Computed values

PET-MAD-S 1.6 (machine-learned potential) gives an isolated sheet of Mo1 S1 Te1 (in-plane εxx = εyy = -1.5%) a lowest optical phonon at the zone centre (negative if imaginary) of 157.5 cm⁻¹.

PBE+D3(BJ) predicts that MoSSe (space group P-6m2) has an electron effective mass of 0.65 m_e.

PET-OMAD-S+D3(BJ) (machine-learned potential) gives In3GaTe4 (space group Cm) a bulk modulus of 31 GPa.

optB88-vdW predicts that Cu1 O2 Sn1 (space group P4mm, No. 99) has a lowest optical phonon at the zone centre (negative if imaginary) of 153.7 cm⁻¹.

HSE03 predicts that Ca2 Ge1 O4 (space group P6_3mc, No. 186) has a calculated smallest direct gap of 4.228 eV.

PBE gives Co6 Dy1 Ge6 (space group P6/mmm, No. 191) a volume of 13.6 Å³/atom.

PET-OMat-S (machine-learned potential) gives Al1 Co1 (space group P4/nmm, No. 129) a formation energy of -0.26 eV/atom. In experiments on Al1 Co1 (CsCl type, Pm-3m), the formation enthalpy is -26.4 kcal/mol.

rSCAN predicts that Mg1 S3 Se2 Zn4 (space group R3m, No. 160) (ε_biax = -2.4% in the (0001) plane) has a hole mass (harmonic mean over directions) of 0.416 m_e.

PET-OMat-S (machine-learned potential) predicts that Al2 C4 Ti3 W3 (space group P-3m1, No. 164) has a bulk modulus of 200 GPa.

vdW-DF predicts that cubic CaMoO3 has a density of states within about 0.2 eV of the Fermi level of 0.394 states/eV per atom.

PBE gives Ag2 Co1 Cu5 (space group P3m1, No. 156) (ε_[1-100] = -0.75%, uniaxial) a lattice constant a of 2.665 Å, a lattice constant c of 17.41 Å, a density of 9.138 g/cm³, a mean distance to the nearest neighbour of 2.577 Å, a shortest distance from Co to its first shell of neighbours of 2.536 Å and a longest distance from Co to its first shell of neighbours of 2.780 Å.

GW (G0W0 from LDA) gives Al1 N1 (space group P6_3/mmc, No. 194) a calculated band gap of 6.52 eV. In experiments on Al1 N1 (2H, P63mc), the band gap is 6.2 eV (300 K).

PBE predicts that AuLi7O4 (space group R-3m) (at 8 GPa) has a calculated smallest direct gap of 3.061 eV.

optB88-vdW gives Pb2TiSnO6 (space group Pmm2) a calculated band gap of 1.90 eV.

PBE0 predicts that tetragonal MgH2 has a calculated smallest direct gap of 6.451 eV.

GFN1-xTB (tight binding) gives As1 Ga3 P2 (space group I-4m2, No. 119) a shear modulus (Hill average) of 34.25 GPa, a Young's modulus (Hill average) of 87.45 GPa, an elastic constant C11 of 116.5 GPa, an elastic constant C12 of 30.50 GPa, an elastic constant C13 of 48.77 GPa and an elastic constant C33 of 98.29 GPa.

GW (G0W0 from PBE) gives Mg1 O4 Zn3 (space group P3m1, No. 156) a calculated smallest direct gap of 2.648 eV. Measurements on Mg0.25Zn0.75O (alloy, wurtzite, P63mc) find a band gap of 3.8 eV (film, 300 K, optical absorption).

PBEsol predicts that an isolated sheet of Mo1 Re1 Se4 has a work function of 4.31 eV.

PBEsol predicts that Hf3 O8 Zr1 (space group P1, No. 1) (applied [010]–[001] shear of +3%) has a calculated band gap of 3.83 eV.

r²SCAN predicts that Cu2 Mg1 O4 Zn1 (space group Pmmm, No. 47) has a density of states within about 0.2 eV of the Fermi level of 0.347 states/eV per atom.

SevenNet-0 (machine-learned potential) gives Al1 La1 O4 Pb1 (space group I4mm, No. 107) a volume of 13.3 Å³/atom.

PET-OMat-S (machine-learned potential) gives Sr2TiNbO6 (space group P4/mmm) (+1.6% biaxial strain in the (110) plane, other dimensions held) an energy relative to the unstrained cell of 7.961 meV/atom and a mean in-plane stress, positive in tension of 5.905 GPa.

revPBE predicts that Hf1 N4 Nb3 (space group C2/c, No. 15) has a density of states within about 0.4 eV of the Fermi level of 0.307 states/eV per atom.

PBEsol predicts that Al2 Cu1 (space group I4/mmm, No. 139) (at a pressure of 6 GPa) (remark: without LO-TO splitting) has a highest zone-center phonon of 308 cm-1.